Simulation summary

1. spinel CdGa2O4: SevenNet-0 (machine-learned potential) energy of formation -1.7 eV/atom; vs observed: formation enthalpy = -1356 kJ/mol, or -2.007 eV/atom (298 K, Kubaschewski's thermochemical tables)
2. LaCdCr3O7 (Cmm2): PBE+U largest spin moment on one atom 2.930 μB
3. Al4TeSe2S, free-standing 2D crystal: GLLB-SC hole mass (harmonic mean over directions) 0.266 m_e
4. InSbTe3, free-standing 2D crystal: PBE (remark: doubtful) electron affinity 4.5 eV
5. rutile HfO2, under uniaxial strain of +3% in the [110] direction, other dimensions fixed: HSE06@PBE calculated smallest direct gap 5.719 eV; vs observed: unstrained HfO2 (phase not stated): smallest direct gap = 5.9 eV
6. SnSi3 (Pm): SevenNet-l3i5 (machine-learned potential) lowest optical phonon at the zone centre (negative if imaginary) 61.88 cm⁻¹
7. rutile NbO2 (P42/mnm): AM05 (remark: doubtful: it includes the strain energy of another functional's geometry) energy relative to the C2/m structure 1.79 meV/atom
8. HfMo5N6 (P-6m2): PBEsol energy of formation -0.6 eV/atom
9. NaBiSn2O6 (C2/m): MACE-MPA-0 (machine-learned potential) (remark: without LO-TO splitting) top optical phonon 689 cm-1
10. wurtzite AlP (P63mc): PBE shear modulus (Hill average) 45.53 GPa, Young's modulus (Hill average) 115.4 GPa, elastic constant C11 149.7 GPa, elastic constant C12 56.25 GPa, elastic constant C13 40.84 GPa
11. Cu2ZnSiO4 (P-3m1): PBE net moment 0.0 μB/atom
12. Ge3P4 (P31c): r2SCAN calculated band gap 0.6 eV
13. GaSb (I-4m2), uniaxial strain ∥ [110]: -0.75%: PBEsol calculated band gap 0.0 eV; vs observed: unstrained GaSb (sphalerite, F-43m): band gap = 0.7 eV
14. Al2TaSbO8 (P2): r2SCAN (remark: doubtful) hole mass (harmonic mean over directions) 1.631 m_e
15. CsGaRe2O6 (P4/mmm), (001) biaxial strain, ε = -3%: PBEsol (remark: doubtful) energy relative to the unstrained cell 32.25 meV/atom
16. ZrNbCu2 (Pmma): PET-OMat-S (machine-learned potential) bulk modulus 132 GPa